Computed values

thallium chloride (TlCl) (Cmcm, no. 63) was studied in HSE06, where its calculated band gap equals 3.19 eV. In the lab, TlCl (Pm-3m) shows a band gap of 3.2 eV (single crystal, luminescence excitation spectra).